Ru2Al3 (I4/mmm), [100] axis strained uniaxially by +1.5% by HSE06 → density of states within about 0.2 eV of the Fermi level 0.186 states/eV per atom
LaAl2Si2 (P-3m1) by r²SCAN → density of states within about 0.2 eV of the Fermi level 0.370 states/eV per atom
Mg2Zr2Sc (I4/mmm) by optPBE-vdW → density of states within about 0.2 eV of the Fermi level 0.906 states/eV per atom
W3NbAl2N2 (P3m1), on the lattice of Ti3NbAl2N2 by PBEsol → density of states within about 0.2 eV of the Fermi level 0.777 states/eV per atom
Zr4BN3 (Pm-3m), at 2 GPa by r²SCAN → density of states within about 0.2 eV of the Fermi level 0.298 states/eV per atom
dinickel germanide (P6_3/mmc), [11-20] axis strained uniaxially by -0.8% by r²SCAN → density of states within about 0.2 eV of the Fermi level 0.582 states/eV per atom, energy relative to the unstrained cell 0.358 meV/atom, uniaxial stress, positive in tension -1.093 GPa
FePSe (Immm), on the lattice of TiPSe by r²SCAN → density of states within about 0.2 eV of the Fermi level 0.648 states/eV per atom, spin polarisation near the Fermi level -10.91 %, largest spin moment on one atom 2.790 μB
Ba3Mg3In2Ga (P-62m), +1% biaxial strain parallel to (11-20) by r²SCAN → density of states within about 0.2 eV of the Fermi level 0.861 states/eV per atom, energy relative to the unstrained cell 0.752 meV/atom, mean in-plane stress, positive in tension 0.423 GPa
ZrRhGa (P63/mmc) by HISS → density of states within about 0.2 eV of the Fermi level 0.415 states/eV per atom, energy relative to the P-62m structure 103.8 meV/atom
LiZrPt2 (P4/mmm), on the lattice of LiNbPt2 by PBEsol → density of states within about 0.2 eV of the Fermi level 0.633 states/eV per atom, shear modulus (Hill average) 71.69 GPa, Young's modulus (Hill average) 190.2 GPa, elastic constant C11 276.6 GPa, elastic constant C12 132.3 GPa, elastic constant C13 147.4 GPa
ordered Pd2Ge0.5Si0.5 (P4/mmm) by PBEsol → density of states within about 0.2 eV of the Fermi level 0.314 states/eV per atom
CuAg3Au3In3 (P3m1), keeping the CuNi3Au3In3 lattice by r²SCAN → density of states within about 0.2 eV of the Fermi level 0.301 states/eV per atom
La2Zn3In5 (C2) by optB88-vdW → density of states within about 0.2 eV of the Fermi level 0.279 states/eV per atom
Zr5Te4 (I4/m), +0.8% biaxial strain parallel to (001) by PBEsol → density of states within about 0.2 eV of the Fermi level 0.617 states/eV per atom, energy relative to the unstrained cell 1.311 meV/atom, mean in-plane stress, positive in tension 1.010 GPa
Ni3Ga (I4/mmm), [110] axis strained uniaxially by -1.5% by HSE06 → density of states within about 0.2 eV of the Fermi level 0.483 states/eV per atom, mean Fermi velocity 4.514 10⁵ m/s, energy relative to the unstrained cell 1.089 meV/atom, uniaxial stress, positive in tension -2.149 GPa
PdPt4 (C2/m), at p = 8 GPa by LAK → density of states within about 0.2 eV of the Fermi level 1.702 states/eV per atom
ordered Ge0.125Si0.875 (R-3m), +2.4% biaxial strain parallel to (0001) by PBEsol → density of states within about 0.2 eV of the Fermi level 0.458 states/eV per atom, energy relative to the unstrained cell 12.08 meV/atom, mean in-plane stress, positive in tension 3.535 GPa
HfZn3Ga3 (R-3m), -1.5% biaxial strain in the (0001) plane by r2SCAN+SOC → density of states within about 0.2 eV of the Fermi level 0.241 states/eV per atom, energy relative to the unstrained cell 6.039 meV/atom, mean in-plane stress, positive in tension -3.791 GPa
tin ditelluride (P6_3mc) by SCAN+rVV10 (remark: doubtful: it relaxed to a cell whose proportions differ from the given one's by over 8%) → density of states within about 0.2 eV of the Fermi level 0.502 states/eV per atom
Ti2CuAl (P21/m), +2.4% uniaxial strain along [100], other dimensions held by vdW-DF → density of states within about 0.2 eV of the Fermi level 0.786 states/eV per atom
ScV2 (P6/mmm) by HSE12s → density of states within about 0.2 eV of the Fermi level 0.602 states/eV per atom, mean Fermi velocity 4.043 10⁵ m/s
KRuO3 (R-3) by r²SCAN (remark: doubtful: the average over energy may be far from the value at the Fermi level itself, and can even change the other way) → density of states within about 0.2 eV of the Fermi level 0.478 states/eV per atom
TaSn2S2Se4 (C2/m) by TASK → density of states within about 0.2 eV of the Fermi level 0.161 states/eV per atom
lead iron tantalate (P4/mmm), -2.4% biaxial strain parallel to (110) by OFR2 (remark: not the ground state) → density of states within about 0.2 eV of the Fermi level 0.296 states/eV per atom, spin polarisation near the Fermi level -45.79 %, largest spin moment on one atom 3.396 μB; vs expt.: unstrained Pb2FeTaO6 (alloy, R3m): ordered moment 3.08 μB (for Fe, 10 K, neutron powder diffraction)